Calculated properties

crystal; symmetry; case; expt.; method; remark; result
rhombohedral PdNi₂Sn₄; R-3m, rhombohedral; -; -; HSE06 hybrid DFT; doubtful: it includes the strain energy of another functional's geometry; enthalpy of formation -0.35 eV/atom
cubic MnIr₃; Pm-3m, cubic; (111) face, slab thickness = 8.7 Å; -; r2SCAN meta-GGA; -; "average distance from each atom to its closest neighbor 2.656 angstrom; slab thickness between the outermost nuclei 6.755 angstrom; minimum nearest-neighbour distance 2.640 angstrom"
hexagonal hafnium digermanide; P6₂22, hexagonal; -; -; r2SCAN meta-GGA; -; enthalpy of formation -0.42 eV/atom
PtCuAl4; C2/m; neutral Pt-on-Al antisite (next to 1 Cu and 3 Pt), 36-atom cell, from the pure elements; -; r2SCAN meta-GGA; doubtful; defect formation energy 0.84 eV
Sr3YRhO6; R-3c; Ir substituting for Rh, 1 in 4; -; DSH; -; "calculated width of the largest electronic gap close to EF 5.236 eV; calculated highest occupied to lowest unoccupied eigenvalue gap 5.236 eV"
tetragonal V₂Ir₃Zn; P4/mmm, tetragonal; neutral v_V, relative to the pure elements, supercell of 24 atoms; -; PET-OMAD-S (machine-learned potential); -; defect formation energy 2.65 eV
Ba3Pd2Ge4; -; (110) film, about 8 Å thick (on the ordered crystal's own axes), with Zn for the outermost Pd; -; BEEF-vdW; -; vacuum work function 3.23 eV
hexagonal Ti₃IrPdIn₃; P-6, hexagonal; -; -; DFT-LDA; -; density of states within about 0.4 eV of the Fermi energy 0.786 states/eV per atom
WZ indium monophosphide; -; Ni_In, substituted fraction x = 1/18; InP (P63mc): band gap 1.42 eV (nanostructure, 300 K, photoluminescence); HSE06 hybrid DFT; -; "calculated width of the largest electronic gap close to EF 0.440 eV; calculated highest occupied to lowest unoccupied eigenvalue gap 0.243 eV"
hexagonal scandium(II) oxide; P6₃/mmc, hexagonal; Cl_O, substituted fraction x = 1/18; -; MS-B86bl; doubtful: it includes the strain energy of another functional's geometry; substitution energy E_sub 5.40 eV
linzhiite (iron disilicide); -; In_Si, substituted fraction x = 1/16; -; r2SCAN meta-GGA; -; "a-axis length 2.702 angstrom; cell length c 5.192 angstrom; mean dopant-site bond length (CN = 5) 2.550 angstrom; relative variation of the volume per atom 3.297 %"
trigonal PoSbBr; P3m1, trigonal; atomically thin sheet, 3-layer-thick film; -; rVV10; -; energy of cleavage 0.69 J/m2
trigonal lanthanum lutetium oxide; P3m1, trigonal; (11-20) face, slab thickness = 3.7 Å; -; AM05; -; surface energy per unit area 1.03 J/m2
fergusonite terbium orthotantalate; -; -; -; r2SCAN meta-GGA; -; average volume per atom 12.5 A^3/atom
famatinite Cu₃SbS₄; -; Ta_Sb, substituted fraction x = 1/4; -; GGA-PBEsol; -; substitution energy E_sub -2.16 eV
rhombohedral Au₁₂InSi; R-3, rhombohedral; -; -; PBEsol+SOC; -; "density of states within about 0.4 eV of the Fermi energy 0.287 states/eV per atom; alloy formation enthalpy from the R-3 parent compounds Au₆Si and Au₆In -18.35 meV per atom"